Computed values

With r²SCAN+D3(BJ), we obtain for a sheet of BiSbTe3 (C2/m) (1 layer) a theoretical smallest direct gap of 1.172 eV.
With r²SCAN+rVV10, we obtain for ZnHgTe₂ (zinc mercury telluride) (R3m, No. 160) a theoretical smallest direct gap of 0.230 eV.
Calculations on a sheet of SnZnSe2 (R3m) (3 layers) with PBE+D3 (remark: doubtful: the gap is so narrow that the bands may be crossed or inverted) yield a theoretical smallest direct gap of 0.426 eV.
Experiment gives GaAlO3 (alloy, R-3c) a band gap of 6.45 eV (film, XPS energy-loss onset). With PBE0@PBE, we obtain for a (112̄0) slab of GaAlO₃ (gallium aluminum oxide) (R3̄, No. 148) (t_film = 7.4 Å) a theoretical smallest direct gap of 4.688 eV.
With HSE06@PBE, we obtain for the (11-20) surface of MgHgZnS3 (P3m1) (6.0 Å film) a theoretical smallest direct gap of 2.986 eV.
With r²SCAN+D4, we obtain for an isolated sheet of CaAsTe₃ (R3̄, No. 148) (1-layer) a theoretical smallest direct gap of 1.264 eV.
Calculations on a (010) slab of InScAl₂O₆ (indium scandium aluminum oxide) (P2₁/c, No. 14) (t_film = 10.3 Å) with PBE0 yield a theoretical smallest direct gap of 3.968 eV.
With HSE06@PBE, we obtain for an isolated sheet of PtSnS₂Se₂ (P2/m, No. 10) (1-layer) a theoretical smallest direct gap of 2.259 eV.